Simulation summary

1. NaSn3 (Pm-3m), +1.2% uniaxial strain along [001]: DFT-PBE (remark: doubtful) mean carrier speed at the Fermi energy 7.054 10⁵ m/s
2. PdAgCuSb (P3m1): DFT-PBEsol (remark: doubtful) mean carrier speed at the Fermi energy 7.232 10⁵ m/s
3. orthorhombic TiCoIrAl (Pmmm, no. 47), under biaxial strain of +2% in the (010) plane: DFT-PBEsol mean carrier speed at the Fermi energy 3.967 10⁵ m/s
4. orthorhombic SbAlPAs (Pmm2, no. 25): PW91 (remark: doubtful) mean carrier speed at the Fermi energy 7.424 10⁵ m/s
5. Li2InHg (Fm-3m), at 2 GPa: WC (remark: doubtful) mean carrier speed at the Fermi energy 12.96 10⁵ m/s
6. hexagonal WTiC2 (P-6m2, no. 187): DFT-PBEsol mean carrier speed at the Fermi energy 5.949 10⁵ m/s
7. hexagonal titanium mononitride (TiN) (P6_3/mmc, no. 194): DFT-PBE (remark: doubtful) mean carrier speed at the Fermi energy 3.570 10⁵ m/s
8. orthorhombic CoAg2Cu (Pmm2, no. 25), under biaxial strain of -3% in the (001) plane: DFT-PBEsol (remark: doubtful) mean carrier speed at the Fermi energy 2.845 10⁵ m/s
9. dyscrasite (Ag3Sb) (Pmm2, no. 25), under biaxial strain of +1% in the (100) plane: PW91 (remark: doubtful) mean carrier speed at the Fermi energy 8.427 10⁵ m/s
10. hexagonal ordered PtSb0.5As0.5 (P-6m2, no. 187), under biaxial strain of -1% in the (0001) plane: DFT-r2SCAN (remark: doubtful) mean carrier speed at the Fermi energy 6.672 10⁵ m/s
11. CuAlO2 (P3m1): DFT-PBE mean carrier speed at the Fermi energy 1.135 10⁵ m/s
12. orthorhombic ordered AgCd0.5Mg0.5 (Pmm2, no. 25), in the Ag2CdTl lattice: DFT (LDA) (remark: doubtful) mean carrier speed at the Fermi energy 9.725 10⁵ m/s
13. tetragonal Ti2PtAu (P4/mmm, no. 123), in the Ti2PtCu lattice: SCAN (remark: doubtful) mean carrier speed at the Fermi energy 3.477 10⁵ m/s
14. tetragonal CrFeZnTl (P4mm, no. 99): DFT-PBE (remark: not the ground state) mean carrier speed at the Fermi energy 2.358 10⁵ m/s, max. atomic spin moment ms 3.072 Bohr magnetons
15. B2 CuZn: DFT (LDA) (remark: doubtful) mean carrier speed at the Fermi energy 13.05 10⁵ m/s
16. Zr2SiGe (Pmmm), on the lattice of Ti2SiGe: DFT-r2SCAN mean carrier speed at the Fermi energy 6.447 10⁵ m/s
17. elemental silver (Ag): revPBE mean carrier speed at the Fermi energy 14.08 10⁵ m/s, isotropic shear modulus μ (Hill approximation) 25.14 GPa, Hill-averaged Young's modulus 68.42 GPa, C11 95.77 GPa, C12 74.88 GPa, C44 44.62 GPa; vs lab value: shear modulus 29 GPa (polycrystal, cast block, average over directions, torsion), Young's modulus 83 GPa (fcc), C11 120 GPa (fcc, single crystal, 298 K), C12 89.4 GPa (single crystal), C44 43.7 GPa (single crystal)
18. cubic rhenium(VI) oxide, under biaxial strain of +1% in the (110) plane: DFT-PBEsol mean carrier speed at the Fermi energy 8.502 10⁵ m/s, strain energy 3.447 meV atom⁻¹, ⟨σ∥⟩ (tension positive) 4.387 GPa
19. monoclinic AuSbS2 (C2/m, no. 12): DFT-r2SCAN (remark: doubtful) mean carrier speed at the Fermi energy 8.052 10⁵ m/s
20. cubic LiRuZn2 (Fm-3m, no. 225), in the ScRuZn2 lattice: DFT-r2SCAN mean carrier speed at the Fermi energy 4.512 10⁵ m/s
21. hcp cobalt metal (P6_3/mmc, no. 194): DFT-r2SCAN mean carrier speed at the Fermi energy 3.856 10⁵ m/s, spin polarisation in the vicinity of the Fermi level -70.10 %, max. atomic spin moment ms 1.820 Bohr magnetons; vs lab value: ordered moment 1.71 μB (powder, for Co)
22. rhombohedral EuSrSeTe (R3m, no. 160), under uniaxial strain of -1.5% in the [0001] direction: DFT-PBE mean carrier speed at the Fermi energy 1.257 10⁵ m/s, max. atomic spin moment ms 6.613 Bohr magnetons, strain energy 1.206 meV atom⁻¹, uniaxial stress (tension positive) -0.705 GPa
23. AgCuAuSn (F-43m): DFT (LDA) mean carrier speed at the Fermi energy 11.20 10⁵ m/s
24. rock-salt AgF (Fm-3m): DFT (LDA) mean carrier speed at the Fermi energy 2.236 10⁵ m/s